First-principles data

LaVO4 (lanthanum vanadate) (I41/a, tetragonal), (001) slab, 11.9-Å-thick slab | WC (remark: doubtful: it includes the strain energy of another functional's geometry) | surface energy 0.73 J/m2
HfSn3S4Se4 (P3m1, trigonal), neutral Sn vacancy defect (site 1 of 3), 36-atom supercell, referenced to the pure elements | OFR2 (remark: doubtful: it includes the strain energy of another functional's geometry) | formation energy 2.12 eV
HfPtNiIn, (110)-oriented film, thickness ~9 Å, Sn replacing the outermost In atoms | DFT (PBEsol) | mean distance to the nearest neighbour 2.656 Å | height between the outermost atoms 7.325 Å | distance from a replaced site to the nearest atom of the rest of the film 2.788 Å
Ta3FeIr4 (Cmmm, orthorhombic) | DFT (r2SCAN) | density of states within about 0.4 eV of the Fermi level 0.473 states/eV per atom | spin polarisation near the Fermi level 11.97 % | largest spin moment on one atom 2.462 μB
Ag2HgSiOTe2Se (Cm, monoclinic) | DFT (PBEsol) (remark: doubtful: the gap is so narrow that the bands may be inverted) | mean electron effective mass 0.11 m_e
ordered HfSe1.5Te0.5 (Cm, monoclinic), neutral Cu at an interstitial site, 36-atom supercell, referenced to the pure elements | HSE06+D3(BJ) (remark: doubtful: it includes the strain energy of another functional's geometry) | formation energy 0.53 eV
Y2GaSi2 (P4/mbm, tetragonal), neutral Y vacancy defect, 30-atom simulation cell | DFT (PBEsol) | density of states within about 0.4 eV of the Fermi level 0.383 states/eV per atom
Rh6SnPb (Cmmm) | PET-MAD-S 1.6 (machine-learned potential) | transverse speed of sound in a polycrystal 2.392 km/s | elastic Debye temperature 321.3 K
ordered Sn0.5Si2.5Ge2C (P3m1, trigonal), neutral C vacancy defect (4-fold site), 36-atom simulation cell | DFT (r2SCAN) | density of states within about 0.4 eV of the Fermi level 0.231 states/eV per atom
HfTi2C (Cmmm, orthorhombic), (100) slab, 11.4-Å-thick slab | hybrid DFT (HSE06) | theoretical band gap 0.00 eV
Pt3Te8 (R-3, rhombohedral) | r2SCAN+SOC (remark: doubtful: it includes the strain energy of another functional's geometry) | formation energy -0.23 eV/atom
CrMn3S6 (R-3, rhombohedral), neutral Mn vacancy defect (site 2 of 2), 30-atom supercell, referenced to the pure elements | hybrid DFT (HSE06) (remark: doubtful: it includes the strain energy of another functional's geometry) | formation energy 2.09 eV
MgMn2Cl6 (C2/m, monoclinic), neutral Cl vacancy defect (next to 2 Mg and 1 Mn), 36-atom simulation cell | hybrid DFT (HSE06) (remark: not the ground state; doubtful: the run may have ended in a false, metastable or unconverged electronic or spin state) | theoretical widest gap near the Fermi level 3.232 eV | theoretical gap between filled and empty levels 1.273 eV | net spin moment of the cell 39 μB
In2GaN3 (P31m, trigonal), neutral In-on-Ga antisite defect, 36-atom simulation cell | DFT (r2SCAN) | mean outward shift of the defect site's first shell of neighbours 0.159 Å | largest shift of a host atom 0.162 Å
Y2O2Cl5 (Cmmm, orthorhombic) | rMS-RPBEl | density of states within about 0.4 eV of the Fermi level 1.548 states/eV per atom
SrRh2Bi2 (P21/m, monoclinic) | DFT (PBEsol) | volume 23.8 Å³/atom
Hf3ZrRh2 (P4mm), V substituting for Hf (next to 5 Hf, 4 Rh and 4 Zr), 1 in 12 | hybrid DFT (HSE06) | density of states within about 0.4 eV of the Fermi level 0.528 states/eV per atom
NbRhPtCu (I-4m2, tetragonal), Pd substituting for Pt, 1-in-8 replacement | DFT (r2SCAN) | lattice constant a 3.934 Å | lattice constant c 7.477 Å | mean distance from the doped site to its 12 nearest neighbours 2.735 Å | change in volume per atom -0.086 %
cadmium silicon phosphide chalcopyrite, (110) slab, 14.0-Å-thick slab | HISS+SOC | theoretical band gap 2.08 eV; vs expt.: bulk CdSiP2 (chalcopyrite, I-42d): band gap 2.2 eV (298 K)
ordered SnS1.2Se0.8, As substituting for S (site 2 of 3) in a sheet, 1-in-12 replacement | DFT (r2SCAN) | lattice constant a 3.727 Å | lattice constant b 32.42 Å | height between the outermost atoms 3.331 Å | mean distance from the doped site to its 3 nearest neighbours 2.714 Å | change in area per atom -0.060 %
SnAu (Pm-3m, cubic) | PET-MAD-S 1.6 (machine-learned potential) | volume 21.6 Å³/atom; vs expt.: SnAu (P63/mmc): volume 22.35 Å³/atom (diffraction)
ordered In0.4Ga0.6As0.8Sb0.2 (F222, orthorhombic) | DFT (r2SCAN) | lattice constant a 5.918 Å | lattice constant b 5.919 Å | lattice constant c 29.86 Å
Pt2AuZn6 (C2/m, monoclinic) | DFT (r2SCAN) | density of states within about 0.2 eV of the Fermi level 0.247 states/eV per atom
BaSr2Cu (R-3m, rhombohedral) | DFT (r2SCAN) | lattice constant a 4.440 Å | lattice constant c 33.04 Å | density 3.321 g/cm³ | mean distance to the nearest neighbour 3.430 Å | shortest distance between two atoms 3.093 Å